| compound | space group | system | theory | remark | result | observed |
|---|---|---|---|---|---|---|
| Sn9Si | R3m, No. 160 | - | LDA | without LO-TO splitting | highest Γ-point phonon frequency 332 cm^-1 | - |
| stannite-type Cu2HgSnSe4 | - | under +4.5% shear between [001] and [110] | GAM | - | lowest zone-centre optic mode frequency (negative when imaginary) 38.46 cm^-1 | - |
| HfMoN2 | Pmmn, No. 59 | - | PET-OMat-S (machine-learned potential) | - | volume 10.9 Å³ per atom | - |
| ZnCN2 | R-3m, No. 166 | - | DD-RSH-CAM | - | calculated electronic band gap 4.61 eV | ZnCN2 (I-42d): band gap = 4.32 eV (indirect gap) |
| PdAuSn | I4mm, No. 107 | - | SevenNet-0 (machine-learned potential) | - | formation enthalpy -0.31 eV per atom | - |
| MgHgZn2Te4 | P3m1, No. 156 | -2% equibiaxial strain in (0001) | HSE06 | - | lowest zone-centre optic mode frequency (negative when imaginary) 25.33 cm^-1 | - |
| Hg4AsP7 | P1 | - | HISS | doubtful | harmonic mean of the directional hole effective masses 0.470 m0 | - |
| Sr4GeS5 | I4/mmm | - | DD-RSH-CAM | - | calculated E_g (direct) 2.033 eV | - |
| CdCl2 | P4_2/mnm, No. 136 | - | B3PW91 | - | calculated electronic band gap 4.18 eV | CdCl2 (phase not stated): band gap = 6.7 eV (35 K, approximate, onset of interband transition above exciton peak, reflectance) |
| Cs3LaSc2S6 | Cm, No. 8 | - | WC | doubtful | harmonic mean of the directional hole effective masses 0.697 m0 | - |
| Lu3Sb2S | P-3m1, No. 164 | - | OFR2 | - | volume 24.3 Å³ per atom | - |
| MgGaAlS2Te2 | P1, No. 1 | - | PBEsol | - | average high-frequency dielectric constant 6.807; isotropically averaged refractive index n(λ → ∞) 2.609 | - |
| AuI | P-3m1 | - | PBEsol+D3(BJ) | - | calculated electronic band gap 0.00 eV | - |
| AlBP2 | Cm | - | LDA | - | alloy formation enthalpy from the P63mc parent compounds BP and AlP 259.4 meV/atom | - |
| Mg2ZnP2 | P3m1, No. 156 | - | HISS+SOC | - | calculated E_g (direct) 2.621 eV | - |
| TiAlC2 | P4/mmm | - | r2SCAN | - | average DOS within approximately ±0.2 eV of the Fermi level 0.514 states/eV per atom; average v_F 4.470 10⁵ m/s; direction-averaged Drude plasma frequency 5.618 eV; ω_p (basal plane) 5.556 eV; ω_p ∥ c 5.740 eV; directionally averaged resistivity–mean free path product 7.706 10⁻¹⁶ Ω m² | - |